B3LYP predicts that Sn₂Ir (Fm3̄m, no. 225) has a volume of 22.3 Å³ per atom. In the lab, it shows a volume of 21.22 Å³/atom (diffraction).

hybrid DFT (HSE06) gives MAX-phase AlTi₂N a volume of 12.9 Å³ per atom.

revPBE predicts that cubic perovskite thallium manganese trichloride has a volume of 27.0 Å³ per atom.

hybrid DFT (HSE06) predicts that Li2In2GeS6 (Cc) has a volume of 23.2 Å³ per atom. In the lab, Li2In2GeS6 (Cc) shows a volume of 22.29 Å³/atom (296 K, diffraction).

r2SCAN+D3 gives monoclinic lanthanum(III) phosphate a volume of 12.7 Å³ per atom. Experiment gives it a volume of 12.66 Å³/atom (diffraction).

PBE+U predicts that TmFeO3 (Pnma) has a volume of 11.3 Å³ per atom. Experimentally, it has a volume of 11.10 Å³/atom (diffraction).

r2SCAN+rVV10 gives Zn₂MoO₇Te (P2₁, no. 4) a volume of 13.7 Å³ per atom. Experimentally, it has a volume of 14.14 Å³/atom (293 K, diffraction).

r2SCANh gives dodecacalcium hepta-aluminate (I4̄, no. 82) a volume of 14.4 Å³ per atom.

DFT (r2SCAN) gives VCu₂RbS₄ (Ama2, no. 40) a volume of 23.1 Å³ per atom. When it is measured, the volume is 22.71 Å³/atom (293 K, diffraction).

hybrid DFT (HSE06) predicts that α-SnS (Pnma) has a volume of 25.3 Å³ per atom. Measurements on SnS (Pnma) find a volume of 24.19 Å³/atom (diffraction).

hybrid DFT (HSE06) gives rutile iridium(IV) oxide a volume of 10.6 Å³ per atom. When it is measured, the volume is 10.68 Å³/atom (diffraction).

r2SCANh gives cotunnite (PbCl2) (Pnma) a volume of 26.7 Å³ per atom. Experimentally, it has a volume of 25.91 Å³/atom (diffraction).

optB86b-vdW predicts that Ca2N (R-3m) has a volume of 23.2 Å³ per atom. Experiment gives it a volume of 24.02 Å³/atom (298 K, diffraction).

hybrid DFT (HSE06) gives epsilon-iron monosilicide (P2₁3, no. 198) a volume of 11.4 Å³ per atom.

optB88-vdW gives ScGdS₃ (Pnma, no. 62) a volume of 21.5 Å³ per atom. Experiment gives it a volume of 21.24 Å³/atom (diffraction).

DFT (PBEsol) gives Ag₈GeS₆ (Pna2₁, no. 33) (remark: it relaxed far from the starting structure) a volume of 19.2 Å³ per atom. Measurements on it find a volume of 19.99 Å³/atom (diffraction).

vdW-DF2 predicts that monoclinic bismuth manganese trioxide (C2/c, no. 15) has a volume of 13.4 Å³ per atom.

rev-vdW-DF2 gives MgZn2-type Os₂Sc a volume of 16.5 Å³ per atom.

MS2 predicts that body-centered orthorhombic beryllium dihydride has a volume of 7.7 Å³ per atom. Experimentally, it has a volume of 8.09 Å³/atom (diffraction).

vdW-DF3-opt2 gives Au₂Er (I4/mmm, no. 139) a volume of 20.1 Å³ per atom. When it is measured, the volume is 19.94 Å³/atom (diffraction).

r2SCANh predicts that NiLuSi₃ (Cmmm, no. 65) has a volume of 15.6 Å³ per atom.

rVV10 gives cohenite (triiron carbide) a volume of 9.6 Å³ per atom. Experiment gives it a volume of 9.68 Å³/atom (200 K, diffraction).

DFT (r2SCAN) gives tetrahydroxydiborane (P2₁/c, no. 14) a volume of 8.9 Å³ per atom. In the lab, it shows a volume of 8.98 Å³/atom (273 K, diffraction).

LAK predicts that L12 Pt₃Co has a volume of 15.2 Å³ per atom. When Pt3Co (Pm-3m) is measured, the volume is 14.06 Å³/atom (diffraction).